CsPbBr3 (space group P4/mbm), -1.2% biaxial strain in the (001) plane by DFT-PBEsol -> V/N 38.5 Å^3/atom [expt.: unstrained CsPbBr3 (Pnma): volume 39.83 Å³/atom (diffraction)]
SrIn<sub>4</sub>As<sub>2</sub> (space group C2/m) by DFT-PBEsol -> V/N 26.0 Å^3/atom
OsO<sub>3</sub> (space group P6/mmm) by MACE-MPA-0 (machine-learned potential) -> V/N 10.6 Å^3/atom
SnGe<sub>5</sub>Pb<sub>2</sub> (space group Pmm2), -1.5% [001] uniaxial strain by DFT-r2SCAN -> V/N 28.5 Å^3/atom
Cs<sub>2</sub>CuH<sub>4</sub> (space group I4/mmm) by DFT-PBEsol -> V/N 22.7 Å^3/atom
KCdCrBr<sub>6</sub> (space group P312), +0.5% (0001) biaxial strain by SevenNet-l3i5 (machine-learned potential) -> V/N 34.7 Å^3/atom
LiIO<sub>3</sub> (space group P6<sub>3</sub>), +2% [0001] uniaxial strain by MACE-MPA-0 (machine-learned potential) -> V/N 14.1 Å^3/atom [expt.: unstrained LiIO3 (P63): volume 13.44 Å³/atom (diffraction)]
Hf<sub>4</sub>CoNi<sub>3</sub>Si<sub>4</sub> (space group Pmm2) by DFT-PBEsol -> V/N 16.0 Å^3/atom
MoIrCu<sub>4</sub> (space group F-43m) by PET-OMAD-S (machine-learned potential) -> V/N 12.2 Å^3/atom
In<sub>5</sub>GaP<sub>3</sub>Sb<sub>3</sub> (space group P3m1), -1.2% [0001] uniaxial strain by SG4 -> V/N 28.5 Å^3/atom
Hf8Co (space group I4/mmm) by DFT-r2SCAN -> V/N 20.4 Å^3/atom
C<sub>9</sub>H<sub>7</sub>P<sub>3</sub> (space group P-1), +1% (001) biaxial strain by rVV10 -> V/N 13.1 Å^3/atom
Hf2Zr2S5Te3 (space group Pm), -3.6% uniaxial strain along [001] by rev-vdW-DF2 -> V/N 25.0 Å^3/atom
HfMoN2 (space group P4/mmm) by optB88-vdW -> V/N 11.1 Å^3/atom
Y<sub>2</sub>CoIr<sub>2</sub>Rh (space group C2/m) by DFT-PBEsol -> V/N 16.6 Å^3/atom
SrAlBr6 (space group Fm-3m) by DFT-PBEsol -> V/N 40.5 Å^3/atom